Calculated properties

When Sc2S5 (Immm) is calculated with r²SCAN+rVV10, the energy of formation is -1.31 eV per atom. When the manganese iron nitride MnFeN2 (P-4m2, tetragonal) is calculated with r2SCAN, the density is 5.34 g/cm³, the energy above competing phases is 52 meV/atom, the cohesive energy is 4.68 eV/atom and the states at Fermi level is 0.36 per eV per atom. We ran r2SCAN on intermetallic Ni9Sn(1 2 1) (P4/m, tetragonal) and found that its surface energy is 1.74 J/m². When the cobalt tin oxide CoSnO4 (Cmcm, orthorhombic) is calculated with r²SCAN+U+rVV10, the energy of formation is -1.19 eV per atom. We ran r2SCAN on ScGe3N5 (P63/m) and found that its energy of formation is -0.56 eV per atom. When the gadolinium magnesium oxide Gd2Mg2O5 (Pnnm, orthorhombic) is calculated with r2SCAN, the net moment is 0.00 μB per atom. When the silver palladium sulfide Ag2Pd3S4 (P21/c, monoclinic) is calculated with r2SCAN, the volume is 18.3 Å³ per atom. We ran r2SCAN on the zinc platinum oxide Zn3PtO5 (C2/m, monoclinic) and found that its density is 8.07 g/cm³, its energy above competing phases is 89 meV/atom and its cohesive energy is 3.93 eV/atom. When the palladium hafnium tantalum selenide Pd2HfTaSe6 (P-1, triclinic) is calculated with r²SCAN+rVV10, the energy of formation is -0.88 eV per atom. When the lanthanum platinum niobium oxide LaPtNbO6 (P312, trigonal) is calculated with r2SCAN, the density is 6.93 g/cm³, the energy above competing phases is 77 meV/atom and the cohesive energy is 6.09 eV/atom. When LaBiSbO6 (P21/c, monoclinic) is calculated with r²SCAN+rVV10, the volume is 13.9 Å³ per atom. As measured, BiFeO3 (R3c) has a volume of 12.46 Å³/atom (298 K, diffraction). We ran r²SCAN+U on the bismuth iron oxide BiFeO3 (Pc, monoclinic) and found that its volume is 13.9 Å³ per atom. When Ti2VCoZnSi (P4/nmm) is calculated with r2SCAN, the density is 5.83 g/cm³, the energy above competing phases is 175 meV/atom, the cohesive energy is 4.51 eV/atom and the states at Fermi level is 0.62 per eV per atom. When the calcium magnesium beryllium phosphide CaMgBe4P4 (P-3m1, trigonal) is calculated with r²SCANh, the volume is 15.1 Å³ per atom. We ran r²SCAN+U on the zinc tungsten oxide ZnWO3 (C2/m, monoclinic) and found that its density is 8.31 g/cm³. We ran HSE06+D3 on IrV2O7 (Pa-3) and found that its largest atomic moment is 0.47 μB, its magnetisation is 0.08 T and its lead of parallel spins over the best other order is 3 meV per magnetic atom. We ran r²SCAN+U on AgV2O5 (C2/m) and found that its computed band gap is 0.77 eV. When the rubidium barium niobium oxide RbBaNbO4 (P21/c, monoclinic) is calculated with r2SCAN, the energy of formation is -2.88 eV per atom. We ran HSE06 on the cesium silver manganese chloride Cs2AgMnCl6 (I4/mmm, tetragonal) and found that its volume is 29.3 Å³ per atom. In the lab, Fe3Sn (P63/mmc) shows a saturation moment per atom of 1.7 μB (single crystal, 2 K, SQUID magnetometry). When Fe3Sn (Pmmn) is calculated with r2SCAN, the net moment is 2.01 μB per atom. We ran r2SCAN on the lanthanum palladium silicide LaPd6Si3 (Pmma, orthorhombic) and found that its net moment is 0.00 μB per atom. We ran r2SCAN on the lanthanum yttrium germanide La5YGe4 (P312, trigonal) and found that its volume is 29.5 Å³ per atom. We ran r²SCANh on the sodium iridium oxide NaIrO2 (R-3m, rhombohedral) and found that its net moment is 0.00 μB per atom. When Mg2V3S5 (P-3m1) is calculated with r2SCAN, the bulk modulus is 91 GPa. When LuAg3Br6 (P2/m) is calculated with r²SCAN+rVV10, the energy of formation is -1.06 eV per atom. When Pb3S (Pbcm) is calculated with r²SCAN+rVV10, the computed band gap is 0.00 eV. We ran r2SCAN on the (010) surface of Tc2MnB (Cmcm) and found that its work function is 4.95 eV. We ran r²SCAN+U on Hf2GeO6 (P212121, orthorhombic) and found that its computed band gap is 4.85 eV. We ran HSE06 on Ba2Sr2BiSbTe (P212121, orthorhombic) and found that its computed least direct gap is 1.73 eV. We ran r2SCAN on PtIr2O6 (R-3m) and found that its density is 10.24 g/cm³, its energy above competing phases is 221 meV/atom, its cohesive energy is 4.73 eV/atom and its states at Fermi level is 0.42 per eV per atom. When the aluminum zirconium molybdenum sulfide AlZrMoS5 (R3m, rhombohedral) is calculated with r²SCAN+rVV10 (remark: the magnetic order is undecided), the net moment is 0.03 μB per atom. When Zn3InAsTe3 (Pmm2, orthorhombic) is calculated with r²SCAN+rVV10, the shear modulus is 26 GPa and the Young's modulus is 66 GPa.